Calculated properties

formula & space group & system & experimental value & theory & remark & result \\
\hline
amorphous 2:3:1 indium-gallium-zinc oxide & - & In atom (bonded to 6 O; 3.58 Å from the defect) at interstitial H (charge -1; as H on metal; nearest metals In at 1.8 Å, In at 2.1 Å, Ga at 2.9 Å, In at 3.0 Å and Ga at 3.4 Å) & - & LAK on r²SCAN geometries & such values missed their lab check, which had only other elements; a learned potential made the glass; usually not the lowest form at this charge & quadrupole coupling C_Q of ¹¹⁵In -281 MHz \\
a Ge dangling bond (backed by two Si and one Ge) near the interface of SiO2 on relaxed Si0.5Ge0.5(001) & - & 0.9 Å into the Si0.5Ge0.5 from interface 1, total charge 0, reaction: Ge• + H2O → Ge-OH + H & - & HISS + transition-state theory with a kT/h prefactor & one path at one site in one model; the released atom ends up bonded, not free; the products have a lower arrangement; not checked against measurements & log10 of the zero-point-corrected reverse rate per second (at 125 °C) 7.3; log10 of the zero-point-corrected reverse rate per second (at 400 °C) 9.9 \\
SrTl₂ & P6₃/mmc, hexagonal & - & a = 5.074, c = 8.217 Å (diffraction) & DFT (r2SCAN) & - & lattice constant a 5.123 Å; lattice constant c 8.325 Å \\
rearranged clean β-Ga₂O₃(010) following O → 2 F substitution at 10.2 sites/nm² & - & 1.37 nm² supercell & - & HSE06//r²SCAN+rVV10 & a rebuilt layer, which a real surface needn't reach & highest occupied level of the slab's upper half (relative to vacuum) -10.13 eV; lowest unoccupied level of the slab's upper half (relative to vacuum) -4.49 eV \\